{"compound": "lithium nitride hydride", "system": "(001)-oriented film, t ≈ 10 Å, outermost Li atoms replaced with Ag", "method": "r2SCAN", "conduction band minimum below the vacuum level [eV]": 3.35}
{"compound": "rhombohedral AlGaSbAs", "space_group": "R3m, No. 160", "system": "(11-20) face, film thickness 6.3 Å", "method": "r2SCAN+D3(BJ)", "conduction band minimum below the vacuum level [eV]": 4.82}
{"compound": "tetragonal GaLaBaO4", "space_group": "I4mm, No. 107", "system": "(100) face, film thickness 9.9 Å", "method": "optB88-vdW", "conduction band minimum below the vacuum level [eV]": 2.43}
{"compound": "zinc-blende gallium(III) phosphide", "system": "(110) face, film thickness 9.6 Å", "method": "HSE06@PBE", "conduction band minimum below the vacuum level [eV]": 4.17, "experiment": "electron affinity 3.74 eV ((110) face, photoemission ionisation energy less the band gap)"}
{"compound": "trigonal CdHgSe2", "space_group": "P3m1, No. 156", "system": "(11-20) face, film thickness 8.8 Å", "method": "HSEsol", "conduction band minimum below the vacuum level [eV]": 4.53}
{"compound": "tetragonal gallium niobate", "space_group": "I-4m2, No. 119", "system": "(100) face, film thickness 5.7 Å", "method": "r2SCAN", "conduction band minimum below the vacuum level [eV]": 4.48}
{"compound": "tetragonal Ga2InPAs2", "space_group": "I-4m2, No. 119", "system": "(100) face, film thickness 4.0 Å", "method": "PBE", "conduction band minimum below the vacuum level [eV]": 3.83}
{"compound": "monoclinic Zn2GeP2Cl2", "space_group": "C2, No. 5", "system": "2D sheet, 1L", "method": "PBEsol+D3(BJ)", "remark": "doubtful", "conduction band minimum below the vacuum level [eV]": 3.85}
{"compound": "Ca2SrF6", "system": "(110)-oriented film, thickness ≈ 10 Å, indexed as {111} in the underlying cubic cell", "method": "PBE0@PBE", "conduction band minimum below the vacuum level [eV]": 0.83}
{"compound": "rhombohedral yttrium(III) oxide", "space_group": "R-3c, No. 167", "system": "(0001) face, film thickness 7.5 Å", "method": "PBEsol", "conduction band minimum below the vacuum level [eV]": 1.39, "experiment": "Y2O3 (Ia-3): electron affinity 1.84 eV"}
{"compound": "rhombohedral ZnCdSeTe", "space_group": "R3m, No. 160", "system": "(11-20) face, film thickness 8.6 Å", "method": "r2SCAN", "conduction band minimum below the vacuum level [eV]": 3.82}
{"compound": "monoclinic GaInS3", "space_group": "C2/m, No. 12", "system": "(001) face, film thickness 14.0 Å", "method": "r2SCAN", "conduction band minimum below the vacuum level [eV]": 5.71}
{"compound": "rhombohedral Al2AsBi", "space_group": "R3m, No. 160", "system": "(11-20) face, film thickness 4.3 Å", "method": "PBE", "conduction band minimum below the vacuum level [eV]": 3.52}
{"compound": "trigonal WSSe", "space_group": "P-3m1, No. 164", "system": "2D sheet, 4 ML", "method": "RPBE", "conduction band minimum below the vacuum level [eV]": 4.23}
{"compound": "HfSTe", "system": "2D sheet", "method": "PBE", "remark": "doubtful", "conduction band minimum below the vacuum level [eV]": 4.64}
{"compound": "cubic dicopper oxide", "space_group": "Pn-3m, No. 224", "system": "(111) face, film thickness 7.3 Å", "method": "vdW-DF-cx", "conduction band minimum below the vacuum level [eV]": 4.33, "experiment": "Cu2O (cuprite, Pn-3m): electron affinity 3.3 eV (approximate)"}
{"compound": "α-sodium azide", "system": "(100) face, film thickness 11.8 Å", "method": "PBEsol", "conduction band minimum below the vacuum level [eV]": 1.45}
{"compound": "α-caesium bifluoride", "space_group": "I4/mcm, No. 140", "system": "(100) face, film thickness 12.2 Å", "method": "r2SCAN", "conduction band minimum below the vacuum level [eV]": 0.72}
{"compound": "rhombohedral Sn2GeSi", "space_group": "R3m, No. 160", "system": "(11-20) face, slab thickness 8.7 Å, H-passivated", "method": "RPBE", "conduction band minimum below the vacuum level [eV]": 3.42}
{"compound": "potassium aluminum tetrafluoride", "system": "(100)-oriented film, roughly 7 angstroms thick, using the ordered phase's crystallographic axes, outermost fluorine atoms replaced by hydrogen", "method": "PBE", "conduction band minimum below the vacuum level [eV]": 1.62}
{"compound": "indium(I) chloride", "system": "(001)-oriented film, t ≈ 9 Å, outermost In atoms replaced with Au", "method": "PBE", "conduction band minimum below the vacuum level [eV]": 3.84}
{"compound": "trigonal GeSi4C", "space_group": "P3m1, No. 156", "system": "(11-20) face, film thickness 3.6 Å", "method": "PBE", "conduction band minimum below the vacuum level [eV]": 4.26}
{"compound": "tetragonal sodium zinc antimonide", "space_group": "P4/nmm, No. 129", "system": "(100) face, film thickness 8.8 Å", "method": "RPBE", "conduction band minimum below the vacuum level [eV]": 2.65}
{"compound": "wurtzite CdSe", "space_group": "P63mc", "system": "(10-10) surface, 7.5 Å film", "method": "HSE06@PBE", "conduction band minimum below the vacuum level [eV]": 4.11, "experiment": "CdSe (wurtzite, P63mc): electron affinity 4.95 eV (300 K)"}